{"compound": "HfPdAgZn", "space_group": "F-43m", "method": "r2SCAN meta-GGA", "Re(ε) at 633 nm": -4.7, "Im(ε) at 633 nm": 7.1}
{"compound": "neodymium gold silicide NdAu2Si2", "space_group": "I4/mmm", "method": "r2SCAN meta-GGA", "V/N [Å³ per atom]": 19, "observed": "volume = 18.63 Å³/atom (diffraction)"}
{"compound": "K-Ga-Bi compound K6GaBi3", "space_group": "P2_1/m", "method": "r2SCAN+rVV10", "energy above the convex hull [meV per atom]": 0.0, "atomization energy per atom [eV atom⁻¹]": 2.11, "density ρ [g/cm^3]": 4.08, "SOC-corrected formation energy [eV atom⁻¹]": -0.486}
{"compound": "Pd-Cu-Ga compound PdCu2Ga2", "space_group": "C2/m", "method": "r2SCAN meta-GGA", "Re(ε) at 633 nm": -10, "Im(ε) at 633 nm": 16}